Calculated properties

* LiBiO2 in P21/m: r2SCAN+D3(BJ) V/N 14.2 Å³ per atom; vs measured: LiBiO2 (Ibam): volume = 14.51 Å³/atom (diffraction)
* rhombohedral Cu2Cr3TaS8 in No. 166, parallel (FM) spin order: r2SCAN electronic DOS in a window of about ±0.4 eV centered on the Fermi energy 0.117 states/eV per atom, spin polarisation in the vicinity of the Fermi level 17.29 %, highest spin magnetic moment among all atomic sites 2.748 μ_B
* orthorhombic Ca5Ga2P4 in No. 64: r2SCAN maximum distance from P to its first-shell neighbors 2.867 Å
* SC16 AlAs, same cell size and shape as GaAs: PET-OMat-S (machine-learned potential) B_0 60 GPa; vs measured: unstrained AlAs (zincblende, F-43m): bulk modulus = 77 GPa